Computed values

DFT (r2SCAN) run on TiNbAu8 [P4/m] finished: calculated bandgap = 0.00 eV
N12-SX run on Mg2AgO6I [R3], R3 order with 88% unlike pairs finished: calculated bandgap = 1.78 eV
DD-r²SCANH run on C8H6I4 [P-1] finished: calculated bandgap = 4.21 eV
rSCAN run on In6NP4As [P3m1] finished: calculated bandgap = 0.00 eV
vdW-DF run on Rb [I4/mmm] finished: calculated bandgap = 0.00 eV [observed: Rb (phase not stated): band gap 0 eV (a metal, no gap)]
HSE06+D3(BJ) run on C5H12Cl2N4OZn [P-1] finished: calculated bandgap = 5.81 eV
DD-RSH-CAM run on C9H8ClNO3 [P-1], external pressure of 6 GPa finished: calculated bandgap = 5.26 eV
hybrid DFT (HSE06) run on Sr3V2O8 [C2], +0.8% (001) biaxial strain finished: calculated bandgap = 5.23 eV [observed: unstrained Sr3V2O8 (R-3m): band gap 3.45 eV (powder, 295 K, UV-visible diffuse reflectance)]